crystal  symmetry  case  experimental value  method  remark  result
monoclinic indium aluminum phosphide InAlP2  Cm  -  -  PBEsol+D3(BJ)  doubtful  conduction-band effective mass 0.22 m₀
HfGeO4  I-4m2  (100) surface, 7.7 Å film  -  HSE06@PBE  -  calculated smallest direct gap 4.611 eV
orthorhombic titanium molybdenum silicide TiMoSi2  Pmn2_1  neutral Si antisite on the Ti site (Si_Ti), 32-atom supercell  -  PBE  -  average outward movement of the atoms coordinating the defect site 0.000 Å; displacement d_max of the most displaced host atom 0.138 Å
orthorhombic intermetallic WMo4  Fmmm  (010) facet, 4.4 Å thin film  -  PBE  -  electronic DOS in a window of about ±0.2 eV centered on the Fermi energy 0.985 states/eV per atom
monoclinic Sn6Ge3PbSi2  C2  -  -  PBE  -  electronic DOS in a window of about ±0.4 eV centered on the Fermi energy 0.098 states/eV per atom; Sn2GeSi–Sn2GePb mixing energy (P-4m2 endmembers as reference) 6.528 meV atom⁻¹
2H-TaS2  P63/mmc  -  -  PBE+D3(BJ)  doubtful  electronic DOS in a window of about ±0.4 eV centered on the Fermi energy 0.609 states/eV per atom
monoclinic magnesium hafnium titanium oxide Mg4HfTiO8  C2/m  -  -  r2SCAN  -  length of lattice vector a 10.49 Å; lattice parameter b 5.991 Å; lattice constant c 6.118 Å
rhombohedral Mg6As2PBr3  R32  -  -  PBEsol  doubtful  direction-averaged optical dielectric constant 6.492; static refractive index n(0) averaged over directions 2.548
tetragonal copper tin oxide CuSnO2  P4mm  Ga on the Cu site (Ga_Cu), 25% Ga substitution  -  LDA  -  electronic DOS in a window of about ±0.4 eV centered on the Fermi energy 0.186 states/eV per atom
iron(II) selenide (FeSe)  -  As on the Se site (As_Se) in a sheet, 5.56% As substitution  -  PBEsol  doubtful  electronic DOS in a window of about ±0.4 eV centered on the Fermi energy 0.795 states/eV per atom
tetragonal intermetallic Hf2RuNi  P4/mmm  -  -  WC  -  electronic DOS in a window of about ±0.2 eV centered on the Fermi energy 0.698 states/eV per atom; ⟨v_F⟩ 4.090 10⁵ m/s
orthorhombic silver copper oxide AgCu3O2  Cmce  (110) facet, 8.7 Å thin film  -  LDA  -  average nearest-neighbor distance ⟨d_NN⟩ 1.882 Å; slab thickness between the outermost nuclei 7.378 Å; shortest interatomic distance 1.774 Å
orthorhombic MoW2Ge2Si4  Imm2  -  -  PET-OMAD-S (machine-learned potential)  -  ΔE_f -0.4 eV/atom
In2AlSbAs2  P3m1  neutral Al-on-Sb antisite, 24-atom cell, from the pure elements  -  PET-OMat-S (machine-learned potential)  -  defect formation energy 1.1 eV
monoclinic ZrHf2S3Se3  Cm  freestanding sheet, 2-layer-thick film  -  LDA  -  E_vac − E_CBM 5.5 eV
trigonal Si2CGe  P3m1  P on the Ge site (P_Ge), sublattice concentration 1/9  -  PBEsol  -  substitutional energy -0.8 eV
wurtzite CdTe  P63mc  (10-10) surface, 15.9 Å film  CdTe (F-43m): electron affinity 4.28 eV  PBEsol  -  E_vac − E_CBM 4.1 eV
CaIn2  P63/mmc  -  -  PBEsol  -  electronic DOS in a window of about ±0.2 eV centered on the Fermi energy 0.169 states/eV per atom
tetragonal intermetallic Ru2Al3  I4/mmm  (001) facet, 14.3 Å thin film  -  r2SCAN  -  γ_surf 1.4 J/m^2
rhombohedral intermetallic AgCu  R-3m  (11-20) facet, 5.5 Å thin film  -  WC  -  work function Φ 4.2 eV
Si3C2Ge  I-4m2  -  -  PET-OMAD-S (machine-learned potential)  -  Hill shear modulus 77.32 GPa; E_VRH 198.1 GPa; elastic stiffness constant C11 221.9 GPa; elastic stiffness constant C12 96.44 GPa; elastic stiffness constant C13 119.3 GPa; elastic stiffness constant C33 248.1 GPa
trigonal calcium manganese antimonide CaMn2Sb2  P-3m1  Pb on the Sb site (Pb_Sb), sublattice concentration 1/12  -  PBEsol  doubtful: it includes the strain energy of another functional's geometry  substitutional energy 1.3 eV
CuAu-ordered Ga2SbAs  -  P on the As site (P_As), sublattice concentration 1/8  -  PBEsol  -  length of lattice vector a 4.154 Å; lattice constant c 5.888 Å; doped-site bond distance d_avg, averaged over the 4 nearest neighbours 2.412 Å; volumetric strain based on volume per atom -0.702 %
kesterite-type CZTS  -  neutral Cu vacancy (V_Cu) (site 2 of 2), pure-element reservoirs, 32-atom supercell  -  PBE  doubtful: it includes the strain energy of another functional's geometry  defect formation energy 0.5 eV